Simulation summary

With HSE06 hybrid DFT, we obtain for Sr2AlNbO6 in Fm-3m a theoretical Eg^dir of 4.51 eV and a theoretical band gap with SOC of 4.47 eV.
Calculations on hexagonal I7SeTa3 in P63mc with HSE06 hybrid DFT yield a theoretical Eg^dir of 1.25 eV and a theoretical band gap with SOC of 1.20 eV.
Calculations on trigonal Li3O3Sc in P-31m with HSE06 hybrid DFT yield a theoretical Eg^dir of 6.14 eV.
Calculations on Bi2Sn3Se6 in R-3m with HSE06 hybrid DFT yield a theoretical Eg^dir of 0.43 eV and a theoretical band gap with SOC of 0.05 eV.
With r2SCAN meta-GGA, we obtain for ZnBeGe2N4 in Pc a theoretical Eg^dir of 2.99 eV.
Calculations on tetragonal AgF6U in P42/mcm with HSE06 hybrid DFT yield a theoretical Eg^dir of 3.59 eV and a theoretical band gap with SOC of 3.34 eV.
With r2SCAN+rVV10, we obtain for rock-salt SrO in Fm-3m a theoretical Eg^dir of 3.82 eV. In the lab, it shows a smallest direct gap of 5.79 eV (NaCl type, single crystal, 2 K, direct gap at X point).
Calculations on CaMoO3 in Pnma with HSE06 hybrid DFT yield a theoretical Eg^dir of 1.39 eV, a density of 5.17 g/cm3 and a ΔE vs. competing phases of 27 meV atom⁻¹. In the lab, CaMoO3 (Pnma) shows a density of 5.171 g/cm³ (perovskite type, X-ray cell volume).
Calculations on farringtonite Mg3(PO4)2 in P21/c with HSE06 hybrid DFT yield a theoretical Eg^dir of 7.12 eV, a density of 2.73 g/cm3 and a ΔE vs. competing phases of -69 meV atom⁻¹. In the lab, it shows a density of 2.74 g/cm³ (farringtonite, measured specific gravity).
Calculations on triclinic ErPSe4 in P-1 with HSE06 hybrid DFT (remark: 4f levels left out) yield a theoretical Eg^dir of 2.10 eV.
With HSE06 hybrid DFT, we obtain for antifluorite ORb2 a theoretical Eg^dir of 3.30 eV, a theoretical band gap with SOC of 2.64 eV, a density of 4.00 g/cm3 and a ΔE vs. competing phases of -78 meV atom⁻¹. Experimentally, it has a density of 4 g/cm³ (cubic, 298 K).
Calculations on triclinic F5KN in P-1 with HSE06 hybrid DFT yield a theoretical Eg^dir of 4.53 eV.
With HSE06 hybrid DFT, we obtain for chalcostibite CuS2Sb a theoretical Eg^dir of 1.60 eV and a theoretical band gap with SOC of 1.57 eV. When CuS2Sb (Pnma) is measured, the smallest direct gap is 1.45 eV (powder, diffuse reflectance) and the band gap is 1.5 eV (approximate).
With HSE06 hybrid DFT, we obtain for Ge2SiSe6 in C2/c a theoretical Eg^dir of 2.35 eV and a theoretical band gap with SOC of 2.19 eV.
With HSE06 hybrid DFT, we obtain for monoclinic HgSe3Zn2 in Cc a theoretical Eg^dir of 1.43 eV and a theoretical band gap with SOC of 1.30 eV.
With HSE06 hybrid DFT, we obtain for chalcopyrite As2SiZn a theoretical Eg^dir of 1.78 eV, a theoretical band gap with SOC of 1.72 eV, a density of 4.66 g/cm3 and a ΔE vs. competing phases of -92 meV atom⁻¹. Experimentally, it has a smallest direct gap of 2.12 eV (300 K, reflectance spectra), a band gap of 1.7 eV (chalcopyrite, 300 K, direct) and a density of 4.7 g/cm³ (chalcopyrite).